First-principles data

HSE06 hybrid DFT run on GaAl2N3 in I4/mmm, +0.8% biaxial strain in the (001) plane finished: theoretical smallest direct gap = 4.798 eV; vs experiment: GaAl2N3 (alloy, P63mc): band gap = 4.87 eV (film, optical transmittance and reflectance)
DFT (PBEsol) run on triclinic Pb2HfZrO6 in No. 1, at a pressure of 3 GPa finished: lowest optical phonon at the zone centre (negative if imaginary) = 19.30 cm⁻¹
HSE06+D3(BJ) run on trigonal Hf2ZrSnSe8 in No. 156, +2.4% shear, axes [11-20] and [0001] finished: theoretical band gap = 1.03 eV
MS-B86bl run on orthorhombic La3ScS4 in No. 65 (remark: doubtful: it includes the strain energy of another functional's geometry) finished: formation energy = -2.03 eV/atom
DFT (PBEsol) run on cubic W3Sn in No. 223 (remark: without LO-TO splitting) finished: highest zone-center phonon frequency = 221 cm-1
DFT (PBEsol) run on Zr4SiC2P in P-6m2 finished: lowest optical phonon at the zone centre (negative if imaginary) = 99.62 cm⁻¹, resistivity from phonons at 300 K (in the basal plane) = 30.17 μΩ cm, resistivity from phonons at 300 K (along c) = 97.70 μΩ cm, electron-phonon coupling constant λ = 0.419, electrons' mean free path at 300 K = 5.415 nm
r2SCAN meta-GGA run on cubic Ti3GaC in No. 221 finished: density of states within about 0.4 eV of the Fermi level = 0.626 states/eV per atom
SevenNet-l3i5 (machine-learned potential) run on trigonal GaAlNSb in No. 156 (remark: without LO-TO splitting) finished: highest zone-center phonon frequency = 612 cm-1
DFT-LDA run on cubic TiTaWGa in No. 216 finished: formation energy = -0.16 eV/atom
HSE06 hybrid DFT run on orthorhombic Sc3InN4 in No. 47, (010) in-plane biaxial strain of -2.4% finished: theoretical band gap = 1.83 eV
r2SCAN meta-GGA run on Ga8P4As3Sb in P3m1 (remark: without LO-TO splitting) finished: highest zone-center phonon frequency = 373 cm-1
r²SCAN+SOC run on rhombohedral Ca2AgPt3 in No. 166 finished: theoretical band gap = 0.00 eV
DFT (PBEsol) run on tetragonal Zr2MoIn in No. 123 finished: elastic constant C13 = 100.2 GPa, elastic constant C33 = 145.2 GPa, elastic constant C44 = 47.26 GPa, Drude plasma energy (mean over directions) = 4.061 eV, Drude plasma energy (in the basal plane) = 4.300 eV, Drude plasma energy (along c) = 3.535 eV
DFT (PBEsol) run on monoclinic GeSe2O6 in No. 14, (100) in-plane biaxial strain of -0.5% finished: energy relative to the unstrained cell = 0.152 meV/atom, mean in-plane stress, positive in tension = -0.340 GPa
HSE06 hybrid DFT run on trigonal Al2PAs in No. 156 finished: theoretical band gap = 2.41 eV
PET-MAD-S 1.6 (machine-learned potential) run on monoclinic KLa2NbO6 in No. 12, (001) in-plane biaxial strain of +1% finished: energy relative to the unstrained cell = 1.779 meV/atom, mean in-plane stress, positive in tension = 1.786 GPa
HISS run on rhombohedral BaGa in No. 166 finished: volume = 39.5 Å³/atom
SCAN run on Ti2CS in R3m finished: mean Fermi velocity = 3.272 10⁵ m/s
PET-OMAD-S (machine-learned potential) run on CuAu-ordered GaAlN2 in No. 115, at a pressure of 16 GPa finished: mean lattice thermal conductivity at 300 K = 191.4 W/(m K), lattice thermal conductivity across the c axis at 300 K = 210.9 W/(m K), lattice thermal conductivity along the c axis at 300 K = 152.6 W/(m K), mean lattice thermal conductivity at 300 K with a single isotope of each element = 215.2 W/(m K)
DFT-LDA run on orthorhombic Ti3Ni3InGa2 in No. 38 (remark: doubtful: it includes the strain energy of another functional's geometry) finished: energy of mixing from TiNiGa and TiNiIn in the P-62m structure = 3.493 meV/atom
DFT (PBEsol) run on tetragonal Ti2WIn in No. 123, ε = +3% along [110], all other strain components zero finished: theoretical band gap = 0.00 eV
HSE06 hybrid DFT run on hexagonal Y2AgAuTe in No. 187 finished: theoretical band gap = 0.00 eV
HSE06 hybrid DFT run on tetragonal Pt8NiPd in No. 83, (001) in-plane biaxial strain of +1.6% finished: net magnetic moment = 0.55 μB/atom
rVV10 run on Ba3SrTa2O9 in P-3m1, +1% biaxial strain in the (0001) plane finished: theoretical smallest direct gap = 3.500 eV
r2SCAN meta-GGA run on Sc3SeS in P2/m finished: density = 3.934 g/cm³, mean distance to the nearest neighbour = 2.624 Å, lattice constant a = 6.361 Å, lattice constant b = 3.656 Å, lattice constant c = 9.178 Å, β of the conventional cell = 103.4 °
r2SCAN meta-GGA run on rhombohedral Ba4SiGe in No. 166 (remark: without LO-TO splitting) finished: highest zone-center phonon frequency = 185 cm-1
r2SCAN meta-GGA run on cubic ScNi4Ga in No. 216 finished: phonon-limited resistivity at 300 K = 41.7 μΩ cm
r2SCAN meta-GGA run on VRuAs in F-43m finished: lowest optical phonon at the zone centre (negative if imaginary) = 216.8 cm⁻¹, mean electronic relative permittivity = 25.44, mean lattice thermal conductivity at 300 K = 30.72 W/(m K), mean lattice thermal conductivity at 300 K with a single isotope of each element = 31.82 W/(m K), long-wavelength refractive index (mean over directions) = 5.044, birefringence (extraordinary less ordinary index) = 0.000
DFT (PBEsol) run on trigonal ZnNbF6 in No. 149 finished: formation energy = -2.66 eV/atom
DFT (PBEsol) run on orthorhombic TiAgB in No. 63, (100) in-plane biaxial strain of -1.2% finished: volume = 12.1 Å³/atom
DD-RSH-CAM run on monoclinic Cs3KLi2P2 in No. 6, +3.38% shear, axes [001] and [010] finished: theoretical smallest direct gap = 2.003 eV
DFT (PBEsol) run on tetragonal Na2NbO3F in No. 107 finished: hole mass (harmonic mean over directions) = 1.625 m_e